Computed values

CoMnGe (P6₃/mmc), -0.75% uniaxial deformation along [112̄0] by PBEsol → volume per atom 11.7 Å³ per atom
Ne (Fm3̄m) by HSE06+D3 (remark: doubtful: two programs disagree under rVV10) → volume per atom 18.0 Å³ per atom
Ti₂TaSe₆ (C2/m), -3.6% (001) biaxial strain by rVV10 → volume per atom 22.8 Å³ per atom
ordered ZnSe₀.₅Te₀.₅ (R3m), R3m ordering, 38% unlike pairs by Stillinger-Weber (force field) → volume per atom 25.6 Å³ per atom
LuCaRbF₆ (P6̄) by TM → volume per atom 13.5 Å³ per atom
Hf4CN2 (P1), P1 order with 75% unlike pairs by r²SCAN → volume per atom 13.6 Å³ per atom
SnCdCs₂TeSe₃ (Cmc2₁) by SevenNet-l3i5 (machine-learned potential) → volume per atom 37.8 Å³ per atom
Ba₂H₃Br (P3̄m1) by HSE06 → volume per atom 21.8 Å³ per atom [experiment: volume = 21.56 Å³/atom (diffraction)]